{"compound": "LaLuNb₂O₈", "space_group": "Cm", "system": "-1% biaxial strain in the (001) plane", "method": "r2SCAN meta-GGA", "energy relative to the unstrained cell [meV/atom]": 2.056, "mean in-plane stress, positive in tension [GPa]": -2.450}
{"compound": "SrRu2S4O2", "space_group": "C2", "system": "+1% biaxial strain in the (001) plane", "method": "r2SCAN meta-GGA", "volume [Å³/atom]": 19.1}
{"compound": "BaLaCu2Sb2", "space_group": "P-3m1", "method": "DFT (PBEsol)", "lowest optical phonon at the zone centre (negative if imaginary) [cm⁻¹]": 73.18, "resistivity from phonons at 300 K (in the basal plane) [μΩ cm]": 64.69, "resistivity from phonons at 300 K (along c) [μΩ cm]": 870.6, "electron-phonon coupling constant λ": 0.384, "electrons' mean free path at 300 K [nm]": 3.320}
{"compound": "V₅Zn", "space_group": "Cmmm", "method": "r2SCAN+D3(BJ)-ATM", "volume [Å³/atom]": 13.2}
{"compound": "CuAlTe2", "space_group": "I-42d", "system": "-3% biaxial strain in the (100) plane", "method": "r2SCAN meta-GGA", "energy relative to the unstrained cell [meV/atom]": 12.39, "mean in-plane stress, positive in tension [GPa]": -2.484}
{"compound": "Li₂SrGeS₄", "space_group": "I4̄2m", "experimental value": "band gap 3.75 eV (tetragonal)", "method": "r2SCAN meta-GGA", "computed smallest direct gap [eV]": 2.569}
{"compound": "La2CuGa", "space_group": "Pmm2", "method": "r2SCAN meta-GGA", "density of states within about 0.2 eV of the Fermi level [states/eV per atom]": 0.727, "mean Fermi velocity [10⁵ m/s]": 2.993, "Drude plasma energy (mean over directions) [eV]": 2.964, "resistivity times mean free path, ρλ (mean over directions) [10⁻¹⁶ Ω m²]": 21.27}
{"compound": "CaCo₃SnGe", "space_group": "P6̄m2", "method": "DFT (PBEsol)", "lowest optical phonon at the zone centre (negative if imaginary) [cm⁻¹]": 32.93}
{"compound": "Sr2TlTaO6", "space_group": "Fm-3m", "method": "AM05", "remark": "without LO-TO splitting", "top optical phonon [cm-1]": 842}
{"compound": "SnSSe", "space_group": "I4₁md", "method": "BLYP", "volume [Å³/atom]": 28.5}
{"compound": "monoclinic HfO₂", "space_group": "P2₁/c", "experimental value": "smallest direct gap 5.61 eV (monoclinic, powder, 300 K, diffuse reflectance)", "method": "vdW-DF2", "computed smallest direct gap [eV]": 4.096}
{"compound": "Sb₂Se₂Te", "space_group": "R3m", "system": "+2.4% uniaxial strain along [1-100]", "method": "SevenNet-l3i5+D3(BJ) (machine-learned potential)", "remark": "without LO-TO splitting", "top optical phonon [cm-1]": 189}